Simulation summary

compound	symmetry	system	method	remark	result	measured
trigonal Al2C4Ta3Ti3	P-3m1	under biaxial strain of +0.8% in the (11-20) plane	DFT-PBEsol	-	D(E) averaged from about 0.4 eV below to about 0.4 eV above E_F 0.297 states/eV per atom	-
trigonal Hg3SSeTe	P3m1	-	DFT-PBE	-	a 4.464 Å; lattice constant c 10.95 Å; theoretical density 7.383 g/cc; average nearest-neighbour interatomic distance 2.677 Å	-
B11 TiAu	P4/nmm	-	DFT-r2SCAN	doubtful	mean Fermi speed 4.443 10⁵ m/s	-
HfPtSi	F-43m	-	DFT-PBE	-	single-crystal elastic constant C44 80.10 GPa; Poisson's ratio (Voigt–Reuss–Hill average) 0.323; longitudinal sound velocity v_l (polycrystalline) 4.600 km s⁻¹; polycrystalline transverse sound velocity 2.352 km s⁻¹; Debye temperature from elastic constants 294.0 K	-
monoclinic GeN4SiSn	Pm	-	PET-OMAD-S (machine-learned potential)	-	enthalpy of formation -0.36 eV/atom	-
orthorhombic MgPb	Pmma	under biaxial strain of +1.5% in the (001) plane	MACE-MPA-0 (machine-learned potential)	doubtful	elastic strain energy 1.106 meV per atom; half-trace of the in-plane stress tensor (compression negative) 0.436 GPa	-
CuIn	Pm-3m	-	DFT-PBE	doubtful: it includes the strain energy of another functional's geometry	relative total energy (Imma phase taken as zero) 39.43 meV per atom	-
monoclinic As3In5N2	C2	-	DFT (LDA)	-	enthalpy of formation -0.11 eV/atom	-
MgCdTe2	Cm	-	HSE06@PBE	-	calculated direct band gap 2.069 eV	-
TiO2	P3221	+2.4% biaxial strain in the (11-20) plane	DFT-PBEsol	doubtful	electron band mass 1.15 m_e	unstrained TiO2 (anatase, I41/amd): electron mass = 1 m_e (approximate)
monoclinic HfO2	P21/c	-1% biaxial strain in the (100) plane	MACE-MPA-0 (machine-learned potential)	-	elastic strain energy 2.998 meV per atom; half-trace of the in-plane stress tensor (compression negative) -4.154 GPa	-
FeCoNi	P2/m	+0.8% uniaxial strain along [001]	EAM (force field)	-	elastic strain energy 0.566 meV per atom; axial stress under uniaxial loading (tensile positive) 2.012 GPa	-
hexagonal rhenium diboride	P6_3/mmc	-	DFT-r2SCAN	-	volume 9.1 A^3/atom	volume = 9.08 Å³/atom (diffraction)
orthorhombic AlCoF7K2	Imma	-	PBE+U	-	volume 14.2 A^3/atom	-
trigonal C3Si3Sn2	P3m1	P = 2 GPa	optB86b-vdW	-	calculated E_g 0.00 eV	-
hexagonal zinc telluride	P6_3mc	under uniaxial strain of -1% in the [0001] direction	bond-order (force field)	without LO-TO splitting	highest phonon wavenumber at q = 0 (without LO–TO splitting) 243 cm-1	unstrained ZnTe (F-43m): highest zone-centre phonon = 176.8 cm⁻¹ (inelastic neutron scattering at room temperature)